Computed values

Calculations on ordered Mg0.5Zn0.5Sn2O5 (space group Amm2, #38) with LDA (remark: doubtful) yield an orientationally averaged effective hole mass (harmonic average) of 1.557 m₀.
Calculations on CuAu-ordered Ga0.5Al0.5N with r²SCAN yield a ΔE relative to Pmc21 of 13.31 meV atom⁻¹.
With WC, we obtain for a sheet of InBr an orientationally averaged effective hole mass (harmonic average) of 0.480 m₀.
With LAK, we obtain for KFeHf2O6 (space group Amm2) (remark: not the ground state; doubtful) a conduction-band effective mass of 5.21 m₀.
Calculations on rhombohedral LaGaO3 (space group R-3c) (+1.2% biaxial strain in the (0001) plane) with PBE yield a strain energy of 3.459 meV atom⁻¹ and a mean in-plane stress σ∥ (positive = tensile) of 3.994 GPa.
With rigid-ion Morse (force field), we obtain for ordered Ge0.25Si0.75O2 (space group C2, #5) (+1% biaxial strain in the (100) plane) a mean atomic volume of 14.8 A^3/atom.
Calculations on WO3 (space group Pm-3m) (-2.4% uniaxial strain along [111]) with MACE-MPA-0 (machine-learned potential) (remark: without LO-TO splitting) yield a highest phonon wavenumber at q = 0 (without LO–TO splitting) of 598 cm^-1.
With r2SCAN+D3(BJ), we obtain for ordered Al2S1.5Se1.5 (space group P2/m, #10) a volumetric mass density of 3.652 g/cm^3, a mean nearest-neighbour distance of 2.399 Å, a unit cell dimension a of 6.174 Å, a unit cell dimension b of 3.561 Å, a c-axis lattice parameter of 9.123 Å and a lattice parameter β (conventional cell) of 90.93 degrees.
Calculations on Sn2CuO3 (space group Cmm2, #35) with SevenNet-0 (machine-learned potential) yield a ΔEf of -1.05 eV per atom.
Calculations on PtPdSi2 (space group Cc, #9) with PET-OMat-S (machine-learned potential) yield an isotropic shear modulus μ (Hill approximation) of 62.08 GPa, a modulus of elasticity (Hill average) of 164.8 GPa, a highest Γ-point phonon frequency of the simulation cell of 392.4 cm^-1 and an energy relative to the P21/m ordering of 1.970 meV atom⁻¹.
Calculations on CrB-type ZrNi (at 15 GPa) with PW91 yield a mean density of states in a window of roughly ±0.2 eV centred on EF of 0.684 states/eV per atom and a mean Fermi speed of 3.148 10⁵ m/s.
Calculations on ScInGa2O6 (space group P-3m1) with PBE yield a mean atomic volume of 11.7 A^3/atom.
Calculations on calcite-type gallium borate with r²SCAN yield a calculated VBM–CBM gap of 4.99 eV.
With PBE, we obtain for B1 neodymium monosulfide (-2% biaxial strain in the (001) plane) a volumetric mass density of 6.286 g/cm^3, a mean nearest-neighbour distance of 2.834 Å, a shortest S–neighbor distance in the first coordination shell of 2.834 Å, a first-shell S bond distance (max.) of 2.900 Å and a strain perpendicular to the (001) plane of 0.289 %. In experiments on unstrained NdS (cubic, Fm-3m), the density is 6.36 g/cm³.
With HSE06, we obtain for a 2D sheet of HfSSe a calculated direct band gap of 2.420 eV.
With PBEsol, we obtain for Ta3NbO10 (space group Amm2) (+1.5% uniaxial strain along [100]) a first-shell Nb bond distance (max.) of 2.002 Å and a ⟨ε⊥⟩ of -0.148 %.
Calculations on ordered Mg0.2Cd0.8O (space group P6_3mc, #186) (+1.2% shear strain between [11-20] and [0001]) with PET-MAD-S 1.6 (machine-learned potential) yield a strain energy of 0.117 meV atom⁻¹ and a shear stress σs of 0.203 GPa.
With PBE, we obtain for Ca4ZnO5 (space group I4/mmm, #139) (-1.5% uniaxial strain along [001]) a mean atomic volume of 13.4 A^3/atom.
With PBE+U, we obtain for Ba2CrOF6 (space group Cc, #9) a ΔEf of -3.55 eV per atom.
Calculations on K4SnTe4 (space group P-43m, #215) with HSE06@PBE yield a calculated VBM–CBM gap of 1.52 eV.
With MACE-MPA-0 (machine-learned potential), we obtain for Mg6SeTe5 (space group P3m1, #156) a lowest Γ-point phonon frequency excluding acoustic modes (imaginary reported as negative) of 22.10 cm^-1.
Calculations on Mg2ZnO3 (space group P-3m1, #164) with PBE yield a calculated direct band gap of 3.256 eV.
With PBE, we obtain for LiMg2Hg (space group Fm-3m, #225) a C44 of 47.13 GPa, a Poisson's ratio (Voigt–Reuss–Hill average) of 0.239, a polycrystalline P-wave velocity of 3.823 km s⁻¹, a polycrystalline shear wave velocity of 2.238 km s⁻¹ and a Debye temperature (elastic) of 274.0 K.
Calculations on Hf5V4Fe11 (space group I4/m, #87) with PBE yield a net magnetic moment μ of 0.38 Bohr magnetons per atom.
With PBE, we obtain for Pd2Ni5 (space group Immm, #71) (on the lattice of Fe2Ni5) a net magnetic moment μ of 0.57 Bohr magnetons per atom.
With PBEsol, we obtain for Pb6SSe3Te2 (space group P3m1, #156) a lowest Γ-point phonon frequency excluding acoustic modes (imaginary reported as negative) of 25.80 cm^-1.
Calculations on indium(III) nitride (InN) (space group P-6m2, #187) with LDA yield a mean density of states in a window of roughly ±0.2 eV centred on EF of 0.166 states/eV per atom, a mean Fermi speed of 4.098 10⁵ m/s and an energy difference ΔE with respect to the wurtzite phase of 544.5 meV atom⁻¹.
Calculations on ω-tungsten diboride (-0.8% biaxial strain in the (10-10) plane) with PBE yield a calculated VBM–CBM gap of 0.00 eV. In the lab, unstrained WB2 (P63/mmc) shows a band gap of 0 eV (metallic, no gap).
Calculations on palladium(II) selenide (PdSe) (space group P4_2/m, #84) with PBE yield a mean density of states in a window of roughly ±0.4 eV centred on EF of 0.251 states/eV per atom.
With PBE, we obtain for ZrSiO4 (space group Cmmm) (remark: without LO-TO splitting) a highest phonon wavenumber at q = 0 (without LO–TO splitting) of 813 cm^-1. Experiment gives ZrSiO4 (zircon, tetragonal, I41/amd) a highest zone-centre phonon of 1008 cm⁻¹ (Raman spectroscopy).
With PET-MAD-S 1.6 (machine-learned potential), we obtain for gallium antimonide (GaSb) (+0.75% uniaxial strain along [110]) a strain energy of 0.311 meV atom⁻¹ and a σ_uniaxial (tensile > 0) of 0.510 GPa.
Calculations on CdZnSSe (space group Pmm2) (+1.2% uniaxial strain along [010]) with HSE06@PBE yield a calculated direct band gap of 1.905 eV. When Cd0.5Zn0.5S0.5Se0.5 (wurtzite, P63mc) is measured, the band gap is 2.45 eV (film, 300 K, optical transmission).